Computed values

[LAK] trigonal RuCu2Al6 (No. 164): electronic DOS in a window of about ±0.4 eV centered on the Fermi energy = 0.366 states/eV per atom
[SevenNet-l3i5 (machine-learned potential)] rhombohedral Hf2Ti6C5 (No. 166): incompressibility = 163 GPa
[DFT (LDA)] Sc3AlN4 (Pm-3m): highest zone-center phonon frequency of the computed cell = 578.1 cm^-1, mixing energy relative to ScN and AlN in the Fm-3m structure = 123.3 meV per atom
[r²SCAN+rVV10] W (Im-3m), (111) surface, 22.8 Å film (remark: doubtful: it includes the strain energy of another functional's geometry): surface energy = 4.10 J/m^2 [measured: W (Im-3m): mean surface energy 2.9 J/m² (crystal-vapor)]
[DFT-PBE] Pt8Ge3Si5 (Pm): electronic DOS in a window of about ±0.4 eV centered on the Fermi energy = 0.279 states/eV per atom
[PBE0] tetragonal ordered YSc0.5In0.5N2 (No. 119), neutral Y_Sc defect, 32 atoms per supercell: theoretical max. energy gap near E_F = 2.517 eV, theoretical energy separation between the highest filled and lowest empty states = 2.517 eV
[DFT-PBE] hexagonal ZrMoN2 (No. 187), (11-20) surface, d_slab = 4.5 Å: surface energy = 1.52 J/m^2
[revPBE] rhombohedral Si (No. 166), neutral Cu_i defect, +1% biaxial strain in the (111) plane, 32-atom supercell: theoretical energy separation between the highest filled and lowest empty states = 0.000 eV
[DFT (LDA)] orthorhombic TaMo4 (No. 69), (010) surface, d_slab = 8.9 Å: electronic DOS in a window of about ±0.2 eV centered on the Fermi energy = 0.909 states/eV per atom
[r²SCAN+rVV10] rhombohedral La2FeAlO6 (No. 148) (remark: not the ground state): maximum local spin moment = 3.913 μB
[DFT-PBE] Sr4H4BrCl3 (I4mm): volume per atom = 20.6 A^3/atom
[DFT-PBEsol] cubic Laves phase LaAl2: electronic DOS in a window of about ±0.4 eV centered on the Fermi energy = 0.590 states/eV per atom
[hybrid DFT (HSE06)] MgSnAs2, slab cut parallel to the (11-20) plane, film thickness ~9 Å, plane indexed on the ordered lattice, P replacing the outermost As atoms: theoretical smallest valence-to-conduction band gap at the same k-point = 1.164 eV
[DFT-PBEsol] GaAl3O6 (R-3), (11-20) surface, 9.8 Å film: CBM depth below vacuum = 4.19 eV
[DFT (LDA)] graphite (C) (No. 194), 2D slab, 3-layer (remark: doubtful: differences from other cells or methods may come from unequal k-meshes, smearings or other settings): cleavage energy E_cl = 0.20 J/m^2
[optB88-vdW] Al3GaAs4 (Cm) (remark: doubtful: it includes the strain energy of another functional's geometry): E_f = -0.49 eV atom⁻¹
[DFT-PBE] rhombohedral ordered Al0.5InGa0.5O3 (No. 146): volumetric mass density = 6.353 g/cm3, average nearest-neighbor distance = 1.976 Å, lattice parameter a = 5.265 Å, c-axis length = 13.80 Å, average bond length from Ga to its 6 closest atoms = 2.053 Å, average bond length from In to its 6 closest atoms = 2.209 Å
[PBE+D3(BJ)] trigonal ordered Zr0.5Hf0.5SSe (No. 164), neutral S_Se defect, 24 atoms per supercell: mean radial shift ⟨Δr⟩ of the defect's first neighbours (negative if inward) = -0.022 Å, largest atomic shift in the host crystal = 0.023 Å
[DFT-PBE] ordered NiGe0.5Si0.5, slab cut parallel to the (010) plane, around 12 Å in thickness, indices relative to the ordered structure's axes: electron work function = 4.37 eV
[DFT (LDA)] monoclinic PdTa2S3Se3 (No. 8), neutral V_Ta defect (next to 4 S and 3 Se), vs. pure elements, 27 atoms/cell (remark: doubtful: it includes the strain energy of another functional's geometry): formation energy = 6.19 eV
[vdW-DF-cx] monoclinic Y2SiGeO7 (No. 8): conduction-band effective mass = 0.48 m₀
[WC] trigonal Al6P5N (No. 157), S_P defect (site 1 of 2), 1/15 substitution (remark: doubtful: it includes the strain energy of another functional's geometry): substitution energy = -0.16 eV
[DFT-PBEsol] trigonal HfZr2N3 (No. 164), (10-10) surface, d_slab = 8.3 Å: electronic DOS in a window of about ±0.2 eV centered on the Fermi energy = 0.508 states/eV per atom
[DFT-PBE] orthorhombic PtPdSi2 (No. 26), (010) surface, d_slab = 12.0 Å: electronic DOS in a window of about ±0.2 eV centered on the Fermi energy = 0.470 states/eV per atom
[HSE06@PBE] monoclinic ordered GaTe0.5Se0.5 (No. 8), 2D slab, 2-layer: theoretical band gap E_g = 1.81 eV [measured: GaTe0.5Se0.5 (alloy, monoclinic, C2/m): band gap 1.8 eV (nanostructure, photoluminescence)]
[DFT (LDA)] Bi2InSbS2Te4, neutral Bi_Te defect (site 4 of 4) in a sheet, 20 atoms per supercell (remark: doubtful): electron work function = 5.04 eV
[MACE-MPA-0 (machine-learned potential)] BaLa2ZrO6 (P21/c): E_f = -3.30 eV atom⁻¹
[RPBE] SnSi2O6 (C2), neutral Sn vacancy, 36-atom cell: theoretical max. energy gap near E_F = 2.317 eV, theoretical energy separation between the highest filled and lowest empty states = 0.525 eV
[r²SCAN+rVV10] trigonal LiNiOS (No. 156), (11-20) surface, d_slab = 6.0 Å: surface energy = 0.58 J/m^2
[DFT-PBE] cubic Cs2ScInF6 (No. 225), (110) surface, d_slab = 6.7 Å: CBM depth below vacuum = 1.53 eV
[rev-vdW-DF2] orthorhombic ordered GeSe0.5Te0.5 (No. 26): hole effective mass (harmonic mean over directions) = 0.284 m₀
[HSE06@PBE] monoclinic MoSeS (No. 6), 2D slab, 2-layer (remark: doubtful): CBM depth below vacuum = 3.67 eV